Calculated properties

* rock-salt NaCl (Fm-3m): PBE+D3(BJ) energy of formation -1.98 eV/atom; vs experiment: formation enthalpy = -411.2 kJ/mol (298 K, Kubaschewski thermochemical tables)